How well do first-principles methods describe CaCuAs2O7 (P21/c)?

Volume
- experiment: 12.97 Å³/atom (diffraction)
- calculated, r2SCAN+U: 12.84 Å³/atom
- calculated, r2SCAN meta-GGA: 12.82 Å³/atom
- calculated, DFT (PBEsol): 12.77 Å³/atom